Computed values

crystal & space group & case & experimental value & theory & remark & result \\
\hline
delta-AuSn & - & - & a = 4.32, c = 5.53 Å (NiAs type) & DFT-r2SCAN & - & lattice constant a 4.356 Å; lattice constant c 5.610 Å \\
CoFe2O4 & Imma & - & CoFe2O4 (spinel, Fd-3m): saturation moment per atom = 0.529 μB & B3LYP & - & magnetic moment 0.43 μB per atom \\
Sr$_{4}$V$_{2}$O$_{4}$(Se$_{2}$O$_{5}$)(SeO$_{3}$)$_{4}$ & Fdd2 & on the r2SCAN structure & band gap = 2.66 eV (powder, UV-vis diffuse reflectance) & PBE0 & - & calculated band gap 4.92 eV \\
strontium magnesium fluoride & P2$_{1}$ & - & - & r2SCAN+D3 & - & lattice constant a 7.425 Å; lattice constant b 16.843 Å; lattice constant c 7.775 Å; cell angle β 105.03 degrees \\
CsCl-type thallium bromide & - & - & zone-centre TO phonon = 43 cm⁻¹ (table mostly at 300 K) & rev-vdW-DF2 & - & TO phonon at Γ 41.3 cm⁻¹ \\
pyrite-type platinum diantimonide & Pa$\bar{3}$ & - & C44 = 59 GPa (pyrite, single crystal, 298 K, ultrasonic pulse-echo) & DFT-HSE06 & - & elastic constant C33 259 GPa; elastic constant C44 60.8 GPa; elastic constant C66 60.8 GPa \\
orthorhombic palladium diselenide & Pbca & - & - & r2SCANh & - & formation energy -0.37 eV per atom \\
zinc-blende BP & F-43m & - & bulk modulus = 165 GPa (cubic) & r2SCAN+rVV10 & - & bulk modulus 171 GPa \\
Na$_{2}$MnGe$_{2}$Se$_{6}$ & I4/mcm & - & volume = 26.19 Å³/atom (153 K, diffraction) & vdW-DF3-opt2 & - & volume 25.6 Å³ per atom \\
tephroite (manganese orthosilicate) & - & - & a = 10.601 Å (polycrystal, X-ray diffraction, on the paper's own axes) & r2SCAN+D4 & - & lattice constant a 10.481 Å; lattice constant b 6.235 Å; lattice constant c 4.882 Å \\
Cs$_{4}$Ge(P$_{2}$Se$_{6}$)$_{2}$ & Pca2$_{1}$ & - & volume = 32.01 Å³/atom (293 K, diffraction) & AM05 & it relaxed far from the starting structure & volume 35.5 Å³ per atom \\
inverse Heusler Fe$_{2}$CoSi & - & - & saturation moment per atom = 1.22 μB (polycrystal, 5 K, SQUID magnetometry at 5 T) & DFT (LDA) & - & magnetic moment 1.17 μB per atom \\